First-principles data

[PET-OMAD-S (machine-learned potential)] Zn₃InGaO₆ [R3m], at 3 GPa: mean atomic volume = 12 Å³ per atom
[SevenNet-l3i5+D3(BJ) (machine-learned potential)] NaLiSbNbO6 [R3]: mean atomic volume = 11 Å³ per atom
[PET-MAD-S 1.6 (machine-learned potential)] NiCu₂ [I4/mmm], biaxially strained by +0.8% in the (001) plane: mean atomic volume = 11 Å³ per atom
[LDA] GeSc₂S₄ [I4̄m2]: mean atomic volume = 19 Å³ per atom
[PBE] PbZrO₃ [P4mm]: mean atomic volume = 15 Å³ per atom; vs measured: PbZrO3 (Pbam): volume = 14.25 Å³/atom (300 K, diffraction)
[PET-OMAD-S (machine-learned potential)] Ta₅N₆ [P6₃/mcm], -0.5% [112̄0] uniaxial strain: mean atomic volume = 11 Å³ per atom; vs measured: unstrained Ta5N6 (P63/mcm): volume = 10.92 Å³/atom (diffraction)
[PET-OMAD-S (machine-learned potential)] cubic ScN, at 20 GPa: mean atomic volume = 10 Å³ per atom; vs measured: ScN (Fm-3m) at ambient pressure: volume = 10.94 Å³/atom (diffraction)
[PBEsol] PbHgS₂ [P3m1]: mean atomic volume = 23 Å³ per atom